Calculated properties

crystal & symmetry & method & computed bandgap energy [eV] & experimental value \\
\hline
orthorhombic LaGaO3 & Pnma & an optimally tuned hybrid with spin-orbit coupling & 6.0 & band gap 4.4 eV \\
tetragonal BeLiP & P4/nmm & r²SCAN+rVV10 & 1.5 & - \\
KSr2Br5 & I4/mcm & HSE06 & 5.5 & - \\
rhombohedral Be2BaO3 & R-3m & HSE06 & 5.4 & - \\
cubic PaCsO3 & Pm-3m & r²SCAN+rVV10 & 3.2 & - \\
rhombohedral KSbO3 & R-3 & HSE06 & 4.4 & - \\
trigonal Bi2Pb2Ca3O12 & P-31c & HSE06 & 2.7 & - \\
trigonal PbNa2Cl6 & P-31m & r²SCAN+rVV10 & 1.5 & - \\
trigonal Zr5Mg2C4N2 & P-3m1 & r2SCAN & 0.0 & - \\
tetragonal Mg2Lu & I4/mmm & r2SCAN & 0.0 & - \\
BaAg2S2 & P-3m1 & HSE06 & 2.0 & - \\
rhombohedral SnBaAs2O6 & R-3m & r2SCAN & 3.3 & - \\
orthorhombic ScLaO3 & Imma & r2SCAN & 4.5 & ScLaO3 (Pnma): band gap 6.0 eV (onset of optical conductivity) \\
ZnBe3Te4 & P3m1 & HSE06 & 2.6 & - \\
rhombohedral UBaO4 & R-3m & HSE06 & 3.4 & - \\
LaMgAlS4 & Ama2 & r2SCAN & 3.1 & - \\
orthorhombic PtCs2As2 & Cmcm & r2SCAN & 1.0 & - \\
tetragonal Ni2CaB2 & I4/mmm & r2SCAN & 0.0 & - \\
orthorhombic Al2SrSe4 & Cccm & HSE06 & 4.1 & - \\
tetragonal AuLaSi & I41md & r2SCAN & 0.0 & - \\
orthorhombic In3I2Br & Cmcm & HSE06 & 1.3 & - \\
cubic BiTl & Pm-3m & HSE06 & 0.0 & - \\
rhombohedral Al3Li2AsO8 & R-3m & TASK & 4.6 & - \\
rhombohedral SnCO3 & R-3c & HSE06 & 3.9 & - \\